DFT results

CdBeS2 [I-42d] by DFT-HSE06 -> theoretical minimum direct band gap 3.53 eV
monoclinic Ba₂SiTe₄ [P2₁/m] by DFT-HSE06 -> theoretical minimum direct band gap 1.83 eV
CaVO2 [I41/amd] by r2SCAN+U -> theoretical minimum direct band gap 2.79 eV
rhombohedral CaBi₂Te₄ [R3̄m] by r2SCAN+rVV10 -> theoretical minimum direct band gap 1.04 eV
La2Sn2O7 [P21/c] by DFT-HSE06 -> theoretical minimum direct band gap 3.60 eV, theoretical E_g (with SOC) 3.60 eV; vs experiment: La2Sn2O7 (pyrochlore, Fd-3m): band gap 4.5 eV
KAuO2 [Pmmm] by DFT-r2SCAN -> theoretical minimum direct band gap 1.99 eV
γ-CuBr [F-43m] by DFT-HSE06 -> theoretical minimum direct band gap 2.20 eV, theoretical E_g (with SOC) 2.14 eV; vs experiment: band gap 3.05 eV (zinc blende, 298 K), optical gap 2.97 eV (the lowest exciton, extrapolated to 0 K)
rhombohedral Y₃ZrO₆ [R3̄] by DFT-HSE06 -> theoretical minimum direct band gap 1.06 eV
scheelite-type BaMoO4 [I41/a] by r2SCANh -> theoretical minimum direct band gap 5.44 eV, theoretical E_g (with SOC) 5.43 eV, ρ 4.93 g/cm3, E_hull (compound itself excluded from the hull) -119 meV/atom; vs experiment: optical gap 4.3 eV (scheelite, powder, solid-state synthesis at 900 C, crystallite size 154 nm, UV-Vis absorption), optical gap 4.5 eV (scheelite, powder, ball-milled 5 h at 500 rpm, crystallite size 24 nm, UV-Vis absorption), density 4.87 g/cm³ (scheelite, X-ray density, X-ray diffraction)
orthorhombic TaSbO₄ [Pnna] by DFT-HSE06 -> theoretical minimum direct band gap 4.17 eV; vs experiment: TaSbO4 (Pna21): band gap 3.7 eV (powder, diffuse reflectance)
orthorhombic Rb₂PtO₂ [Immm] by DFT-r2SCAN -> theoretical minimum direct band gap 2.02 eV
monoclinic Ag₂CdSiS₄ [Pc] by DFT-HSE06 -> theoretical minimum direct band gap 2.67 eV; vs experiment: Ag2CdSiS4 (Pmn21): band gap 2.56 eV (powder, diffuse reflectance)
BaV10O17 [C2/c] by r2SCAN+U -> theoretical minimum direct band gap 0.85 eV, theoretical E_g (with SOC) 0.84 eV
monoclinic WO₃ [P2₁/c] by DFT-HSE06 -> theoretical minimum direct band gap 3.11 eV; vs experiment: WO3 (monoclinic, P21/c): band gap 2.8 eV
tetragonal Ba₂CuScO₄ [P4/mmm] by DFT-r2SCAN -> theoretical minimum direct band gap 2.44 eV
clinohedrite (CaZnSiO₄·H₂O) by DFT-r2SCAN -> theoretical minimum direct band gap 4.34 eV
rhombohedral RbBiS₂ [R3̄m] by DFT-HSE06 -> theoretical minimum direct band gap 2.46 eV
rhombohedral Na₈Si₇O₁₈ [R3̄c] by DFT-HSE06 -> theoretical minimum direct band gap 6.53 eV
orthorhombic CdGaSbTe [Pmn2₁] by DFT-HSE06 -> theoretical minimum direct band gap 0.96 eV
tetragonal Zr₃SiO₈ [I4̄2m] by DFT-HSE06 -> theoretical minimum direct band gap 5.86 eV
orthorhombic SmScSe₃ [Cmcm] by DFT-HSE06 (remark: 4f levels left out) -> theoretical minimum direct band gap 1.40 eV, theoretical E_g (with SOC) 0.78 eV
triclinic Na₄GeO₄ [P1̄] by DFT-HSE06 -> theoretical minimum direct band gap 4.75 eV, theoretical E_g (with SOC) 4.66 eV
trigonal WSeS [P3̄m1] by DFT-HSE06 -> theoretical minimum direct band gap 2.10 eV; vs experiment: WSeS (alloy, P63/mmc): optical gap 1.77 eV (1 layer, micro-photoluminescence peak)
rhombohedral Zn₅Se₄S [R3m] by HSE06+D3 -> theoretical minimum direct band gap 2.55 eV, ρ 5.19 g/cm3, E_hull (compound itself excluded from the hull) 8 meV/atom; vs experiment: ZnS0.2Se0.8 (P63mc): band gap 2.84 eV (nanostructure, UV-vis absorption edge)
cubic Ca₆SnO₈ [Fm3̄m] by DFT-HSE06 -> theoretical minimum direct band gap 4.92 eV
monoclinic Na₃GeTe₃ [P2₁/c] by DFT-HSE06 -> theoretical minimum direct band gap 2.15 eV, theoretical E_g (with SOC) 2.05 eV, ρ 3.85 g/cm3, E_hull (compound itself excluded from the hull) 6 meV/atom; vs experiment: Na3GeTe3 (monoclinic): density 3.91 g/cm³ (X-ray density)
orthorhombic CaGaON [Pca2₁] by DFT-HSE06 -> theoretical minimum direct band gap 3.10 eV, theoretical E_g (with SOC) 3.10 eV, ρ 4.15 g/cm3, E_hull (compound itself excluded from the hull) 168 meV/atom
orthorhombic Sr₂CaSb₂ [Ibam] by DFT-HSE06 -> theoretical minimum direct band gap 1.84 eV
Mg2HgCdS4 [I-42m] by DFT-HSE06 -> theoretical minimum direct band gap 2.59 eV, ρ 4.21 g/cm3, E_hull (compound itself excluded from the hull) 14 meV/atom
triclinic Sr₃Ga₄O₉ [P1̄] by DFT-HSE06 -> theoretical minimum direct band gap 4.73 eV, theoretical E_g (with SOC) 4.68 eV, ρ 4.67 g/cm3, E_hull (compound itself excluded from the hull) -15 meV/atom
orthorhombic HfZr₂N₄ [Cmcm] by DFT-HSE06 -> theoretical minimum direct band gap 0.99 eV, theoretical E_g (with SOC) 0.75 eV, ρ 8.21 g/cm3, E_hull (compound itself excluded from the hull) 55 meV/atom
CuAu-ordered InAlAs₂ [P4̄m2] by DFT-HSE06 -> theoretical minimum direct band gap 1.46 eV